Simulation summary

At the LDA level, the (010) In$_{2}$GaAs$_{2}$Sb surface (Imm2, No. 44) (film 6.4 angstroms in thickness) shows an EA of 4.43 eV.
According to LAK, a (110) thin film of Na$_{2}$HgO$_{2}$ (t ≈ 7 Å, outermost Hg atoms replaced with Pb) has an EA of 3.06 eV.
According to SCAN, the (100) Ga$_{3}$AsSb$_{2}$ surface (I$\bar{4}$m2, No. 119) (film 8.5 angstroms in thickness) has an EA of 4.16 eV.
At the PBE level, the (11$\bar{2}$0) CdGeN$_{2}$ surface (R3m, No. 160) (film 8.4 angstroms in thickness) shows an EA of 5.00 eV.
According to revPBE, a sheet of Bi3SbSe3Te3 (remark: doubtful) has an EA of 4.53 eV.
According to PBE0@PBE, the (11$\bar{2}$0) ordered Cd$_{0.5}$Zn$_{0.5}$Te surface (P3m1, No. 156) (film 8.8 angstroms in thickness) has an EA of 3.04 eV.
At the PBEsol level, the (110) Ba$_{2}$PtH$_{6}$ surface (Cmce, No. 64) (film 5.4 angstroms in thickness) shows an EA of 1.71 eV.
According to HSE06@PBE, a two-dimensional crystal of MoSSe (Cm, No. 8) (1-layer) (remark: doubtful) has an EA of 3.30 eV.
According to PBE, the (001) ZrGeO$_{4}$ surface (I4$_{1}$/a, No. 88) (film 7.9 angstroms in thickness) has an EA of 3.54 eV.
According to r2SCAN+D3(BJ), a two-dimensional crystal of CdCl2-type CdBr$_{2}$ (R$\bar{3}$m, No. 166) (1-layer) has an EA of 3.60 eV.
According to PBEsol, the (001) GeSiN$_{2}$O surface (P2$_{1}$, No. 4) (film 19.2 angstroms in thickness) has an EA of 3.75 eV.
According to r2SCAN+rVV10, a sheet of WMoSe4 (Pmma) (1 layer) has an EA of 3.86 eV.
At the HSE06 level, the (11-20) surface of Al3As2Sb (P3m1) (4.1 Å film) shows an EA of 3.44 eV.
According to PBE, the (110) surface of zinc-blende SiGe (F-43m) (4.0 Å film, hydrogen-capped) has an EA of 2.89 eV.
In experiments on the (10-10) surface of ZnO (P63mc), the electron affinity is 4.6 eV ((10-10) face). At the PBEsol level, the (10-10) surface of wurtzite ZnO (P63mc) (8.4 Å film) shows an EA of 4.86 eV.
At the PBEsol level, the (010) Ge$_{5}$SSe$_{2}$Te$_{2}$ surface (Cm, No. 8) (film 4.0 angstroms in thickness) shows an EA of 4.05 eV.
According to r2SCAN, Sn3SSeTe(11-20) (No. 156) (6.4 Å thick film) has an EA of 3.97 eV.
According to revPBE+D3(BJ), the (010) surface of Li2GaAlO4 (C2/m) (4.3 Å film) has an EA of 3.27 eV.
According to r2SCAN+rVV10, the (11$\bar{2}$0) β-KBiS$_{2}$ surface (film 6.1 angstroms in thickness) has an EA of 3.37 eV.
According to PBE, the (11-20) surface of CaMg2Bi2 (P-3m1) (4.8 Å film) has an EA of 3.27 eV.
Measurements on HgTe (F-43m) find an electron affinity of 5.5 eV. At the HSE06@PBE level, the (10$\bar{1}$0) cinnabar HgTe surface (P3$_{1}$21, No. 152) (film 10.4 angstroms in thickness) shows an EA of 4.21 eV.
At the LDA level, the (11$\bar{2}$0) ZrSiC$_{2}$ surface (R3m, No. 160) (film 6.6 angstroms in thickness) shows an EA of 3.23 eV.
At the PBE level, the (100) surface of MgTiO3 (C2/m) (12.7 Å film) shows an EA of 4.20 eV.
At the PBEsol level, the (11$\bar{2}$0) delafossite AgInO$_{2}$ surface (R$\bar{3}$m, No. 166) (film 9.9 angstroms in thickness) shows an EA of 4.68 eV.
According to rev-vdW-DF2, a two-dimensional crystal of La$_{2}$GeBr$_{2}$ (R$\bar{3}$m, No. 166) (1-layer) has an EA of 4.45 eV.
At the PBE0@PBE level, the (110) B2 RbBr surface (film 14.4 angstroms in thickness) shows an EA of 0.90 eV.
At the HSE06 level, a sheet of Si2CO2 shows an EA of 3.95 eV.
At the PBEsol level, the (100) surface of ZrTiO4 (Pmn21) (3.9 Å film) shows an EA of 3.37 eV.
At the HSE06@PBE level, the (100) surface of GaAl2Sb2As (Imm2) (10.7 Å film) shows an EA of 3.94 eV.
According to PBE+D3, the (010) Be$_{3}$ZnO$_{4}$ surface (Amm2, No. 38) (film 6.8 angstroms in thickness) has an EA of 3.81 eV.
At the PBE level, a sheet of WS2 shows an EA of 3.91 eV.
At the HSE06@PBE level, a two-dimensional crystal of Bi$_{2}$Te$_{2}$Se (R3m, No. 160) (1-layer) (remark: doubtful) shows an EA of 4.53 eV.